{"compound": "RaOs₂O₆", "space_group": "Amm2", "method": "r2SCAN meta-GGA", "volume [Å³/atom]": 14.0}
{"compound": "LiYAs", "space_group": "P4/nmm", "method": "DFT (PBE)", "magnetic moment [μB/atom]": 0.00}
{"compound": "monoclinic LiYO2", "space_group": "P21/c", "method": "DFT (PBE)", "density [g/cm³]": 4.02, "energy above competing phases [meV/atom]": 8, "cohesive energy [eV/atom]": 5.94, "measured": "LiYO2 (phase not stated): density = 4.12 g/cm³"}
{"compound": "TiPtSi", "space_group": "Pnma", "system": "no spin", "method": "r2SCAN meta-GGA", "bulk modulus [GPa]": 204}
{"compound": "Zn3MnSe4", "space_group": "P-43m", "method": "r2SCAN meta-GGA", "density [g/cm³]": 5.03, "energy above competing phases [meV/atom]": 13, "cohesive energy [eV/atom]": 3.08}
{"compound": "ThCr2Si2-type SrCo₂P₂", "method": "DFT (PBE)", "formation energy [eV/atom]": -0.85}
{"compound": "Rb₂MnI₄", "space_group": "P2₁/m", "method": "r2SCAN+rVV10", "largest atomic moment [μB]": 4.39, "magnetisation [T]": 0.00, "lead of parallel spins over the best other order [meV per magnetic atom]": -2}
{"compound": "Ni₂TeO₆", "space_group": "P4₂/mnm", "method": "r2SCAN+U", "density [g/cm³]": 6.22, "energy above competing phases [meV/atom]": 69, "states at Fermi level [per eV per atom]": 0.17}
{"compound": "VBO3", "space_group": "P-1", "method": "DFT (PBE)", "magnetic moment [μB/atom]": 0.00, "measured": "VBO3 (R-3c): net moment = 0.362 μB/atom (from static magnetisation)"}
{"compound": "Cu₂Mn₂GeS₅", "space_group": "C2", "method": "r2SCAN meta-GGA", "density [g/cm³]": 4.03, "cohesive energy [eV/atom]": 3.97}
{"compound": "KFeBr3", "space_group": "Pnma", "method": "r2SCAN meta-GGA", "magnetic moment [μB/atom]": 0.00}
{"compound": "Ag₃Mo₃F₂₂", "space_group": "P4/m", "method": "r2SCAN+U", "volume [Å³/atom]": 17.1}
{"compound": "Li2PdO3", "space_group": "C2/m", "method": "QSGW", "least direct gap by QSGW [eV]": 4.28, "measured": "band gap = 2.29 eV (UV-vis diffuse reflectance)"}
{"compound": "BaCuP", "space_group": "P213", "method": "r2SCAN+rVV10", "volume [Å³/atom]": 22.6}
{"compound": "Ba2TmRuO6", "space_group": "Fm-3m", "method": "r2SCAN meta-GGA", "volume [Å³/atom]": 14.2}
{"compound": "calcite-type magnesium carbonate", "method": "r2SCAN+rVV10", "density [g/cm³]": 3.05, "energy above competing phases [meV/atom]": -178, "cohesive energy [eV/atom]": 5.87, "measured": "density = 3 g/cm³ (magnesite), cohesive energy = 2707.7 kJ/mol, or 5.6127 eV per atom (298.15 K, atomisation enthalpy at 298 K)"}
{"compound": "AgO (silver(II) oxide)", "space_group": "P4₂/mmc", "method": "HSE06 hybrid DFT", "magnetic moment [μB/atom]": 0.00}
{"compound": "CaNi₂Zn₃", "space_group": "P6/mmm", "system": "no spin", "method": "r2SCAN meta-GGA", "shear modulus [GPa]": 41, "Young's modulus [GPa]": 108}
{"compound": "defect spinel Zn₂Ti₃O₈", "method": "r2SCANh", "formation energy [eV/atom]": -2.86}
{"compound": "PbSeO₄ (lead selenate)", "space_group": "I4₁/a", "method": "r2SCAN meta-GGA", "volume [Å³/atom]": 14.4, "measured": "PbSeO4 (Pnma): volume = 14.37 Å³/atom (diffraction)"}
{"compound": "CsCd₂Se₃", "space_group": "P2₁", "method": "r2SCAN+rVV10", "remark": "the crystal is unstable", "energy given off on taking up O2 [eV per molecule]": 3.40}
{"compound": "Na4LiAu3O4", "space_group": "Cm", "method": "r2SCANh", "volume [Å³/atom]": 16.4}
{"compound": "RbGe₃As₃", "space_group": "Cmc2₁", "method": "r2SCAN meta-GGA", "shear modulus [GPa]": 15, "Young's modulus [GPa]": 37}
{"compound": "Sr₂Au(PO₄)₂", "space_group": "C2/m", "method": "r2SCAN meta-GGA", "magnetic moment [μB/atom]": 0.00}